Simulation summary

We ran PET-OMat-S (machine-learned potential) on rhombohedral PbCdSeTe (R3m) (+1.6% uniaxial strain along [0001]) (remark: without LO-TO splitting) and found that its maximum zone-center phonon frequency (no LO-TO splitting) is 127 cm⁻¹.
We ran PET-OMat-S (machine-learned potential) on cubic NbTaMo2 intermetallic (Fm-3m) (on the lattice of NbWMo2) (remark: without LO-TO splitting) and found that its maximum zone-center phonon frequency (no LO-TO splitting) is 254 cm⁻¹.
We ran vdW-DF-C09 on trigonal Pb2SeTe (P3m1) (on the lattice of Hg2SeTe) (remark: without LO-TO splitting) and found that its maximum zone-center phonon frequency (no LO-TO splitting) is 140 cm⁻¹.
We ran DFT (r2SCAN) on rhombohedral InAlNSb (R3m) (remark: without LO-TO splitting) and found that its maximum zone-center phonon frequency (no LO-TO splitting) is 686 cm⁻¹.
We ran DFT (r2SCAN) on Au2PbP2 (Cmcm) (remark: without LO-TO splitting) and found that its maximum zone-center phonon frequency (no LO-TO splitting) is 519 cm⁻¹.
When trigonal B2AlP2As (P3m1) is calculated with DFT (PBE) (remark: without LO-TO splitting), the maximum zone-center phonon frequency (no LO-TO splitting) is 739 cm⁻¹.
When a two-dimensional structure of boron monophosphide (BP) is calculated with PBE+D3(BJ) (remark: without LO-TO splitting), the maximum zone-center phonon frequency (no LO-TO splitting) is 966 cm⁻¹.
We ran MACE-MPA-0 (machine-learned potential) on orthorhombic magnesium copper oxide (Mg2Cu3O5) (Imm2) (remark: without LO-TO splitting) and found that its maximum zone-center phonon frequency (no LO-TO splitting) is 513 cm⁻¹.
We ran SevenNet-l3i5 (machine-learned potential) on tetragonal KZn2Ga2 intermetallic (P4/nmm) (remark: without LO-TO splitting) and found that its maximum zone-center phonon frequency (no LO-TO splitting) is 137 cm⁻¹.
We ran RPBE on α-lithium aluminium oxide (-1.5% uniaxial strain along [0001], other dimensions held) (remark: without LO-TO splitting) and found that its maximum zone-center phonon frequency (no LO-TO splitting) is 698 cm⁻¹.
When trigonal HgZn3S2Te2 (P3m1) is calculated with PET-OMAD-S (machine-learned potential) (remark: without LO-TO splitting), the maximum zone-center phonon frequency (no LO-TO splitting) is 303 cm⁻¹.
We ran DFT (PBEsol) on a two-dimensional structure of indium monoiodide (InI) (remark: without LO-TO splitting) and found that its maximum zone-center phonon frequency (no LO-TO splitting) is 106 cm⁻¹.
When cubic rubidium hexaiodoplatinate(IV) (Rb2PtI6) (Fm-3m) (+1.5% biaxial strain in the (001) plane) is calculated with PET-MAD-S 1.6+D3(BJ) (machine-learned potential) (remark: without LO-TO splitting), the maximum zone-center phonon frequency (no LO-TO splitting) is 186 cm⁻¹.
We ran GFN1-xTB (tight binding) on orthorhombic GeSi2 (Imm2) (remark: without LO-TO splitting) and found that its maximum zone-center phonon frequency (no LO-TO splitting) is 434 cm⁻¹.
When cubic cesium rubidium oxide (CsRbO) (F-43m) is calculated with SevenNet-l3i5 (machine-learned potential) (remark: without LO-TO splitting), the maximum zone-center phonon frequency (no LO-TO splitting) is 130 cm⁻¹.
When orthorhombic SnGeO4 (Cmmm) (-2% biaxial strain in the (001) plane) is calculated with rigid-ion Morse (force field) (remark: without LO-TO splitting), the maximum zone-center phonon frequency (no LO-TO splitting) is 966 cm⁻¹.
We ran rVV10 on trigonal ZrHf2SSe5 (P3m1) (+0.5% uniaxial strain along [0001]) (remark: without LO-TO splitting) and found that its maximum zone-center phonon frequency (no LO-TO splitting) is 287 cm⁻¹.
When tetragonal rubidium scandium silver chloride (Rb2ScAgCl6) (P4/mmm) is calculated with PET-OMat-S (machine-learned potential) (remark: without LO-TO splitting), the maximum zone-center phonon frequency (no LO-TO splitting) is 300 cm⁻¹.
When orthorhombic bismuth antimonate (BiSbO4) (Cmmm) (at 12 GPa) is calculated with DFT (PBE) (remark: without LO-TO splitting), the maximum zone-center phonon frequency (no LO-TO splitting) is 728 cm⁻¹. When BiSbO4 (C2/c) at ambient pressure is measured, the highest zone-centre phonon is 783 cm⁻¹ (powder, Raman).
We ran RPBE on cubic MnCd intermetallic (Pm-3m) (remark: not the ground state; without LO-TO splitting) and found that its maximum zone-center phonon frequency (no LO-TO splitting) is 160 cm⁻¹.
We ran PBE+D3(BJ) on indium monophosphide (InP) (remark: without LO-TO splitting) and found that its maximum zone-center phonon frequency (no LO-TO splitting) is 299 cm⁻¹. Experimentally, InP (F-43m) has a highest zone-centre phonon of 302 cm⁻¹ (zinc blende, confocal micro-Raman).
We ran PET-OMat-S (machine-learned potential) on RhAuSn2 (P-3m1) (remark: without LO-TO splitting) and found that its maximum zone-center phonon frequency (no LO-TO splitting) is 191 cm⁻¹.
When rhombohedral Cd2SeTe (R3m) (-2% biaxial strain in the (0001) plane) is calculated with bond-order (force field) (remark: without LO-TO splitting), the maximum zone-center phonon frequency (no LO-TO splitting) is 220 cm⁻¹.
When rhombohedral Ag2Ni3 intermetallic (R-3m) is calculated with MACE-MPA-0 (machine-learned potential) (remark: without LO-TO splitting), the maximum zone-center phonon frequency (no LO-TO splitting) is 255 cm⁻¹.
When HfTiO4 (I-4m2) is calculated with DFT (PBE) (remark: without LO-TO splitting), the maximum zone-center phonon frequency (no LO-TO splitting) is 660 cm⁻¹.
When trigonal gold gallium oxide (AuGaO2) (P3m1) is calculated with SevenNet-0 (machine-learned potential) (remark: without LO-TO splitting), the maximum zone-center phonon frequency (no LO-TO splitting) is 739 cm⁻¹.
We ran PET-MAD-S 1.6 (machine-learned potential) on cubic YPdCd intermetallic (F-43m) (remark: without LO-TO splitting) and found that its maximum zone-center phonon frequency (no LO-TO splitting) is 145 cm⁻¹.
When monoclinic GeCSe4 (C2/m) is calculated with DFT (PBEsol) (remark: without LO-TO splitting), the maximum zone-center phonon frequency (no LO-TO splitting) is 853 cm⁻¹.
We ran DFT (LDA) on tetragonal BiCuSeO (P4/nmm) (at 16 GPa) (remark: without LO-TO splitting) and found that its maximum zone-center phonon frequency (no LO-TO splitting) is 491 cm⁻¹.
We ran optB88-vdW on AlB2-type NbB2 (P6/mmm) (+2.4% biaxial strain in the (0001) plane, other dimensions held) (remark: without LO-TO splitting) and found that its maximum zone-center phonon frequency (no LO-TO splitting) is 676 cm⁻¹.
When kappa-carbide Fe3AlC is calculated with DFT (PBEsol) (remark: without LO-TO splitting), the maximum zone-center phonon frequency (no LO-TO splitting) is 711 cm⁻¹.
We ran DFT (PBE) on α-iron disilicide (+0.75% uniaxial strain along [100]) (remark: without LO-TO splitting) and found that its maximum zone-center phonon frequency (no LO-TO splitting) is 540 cm⁻¹.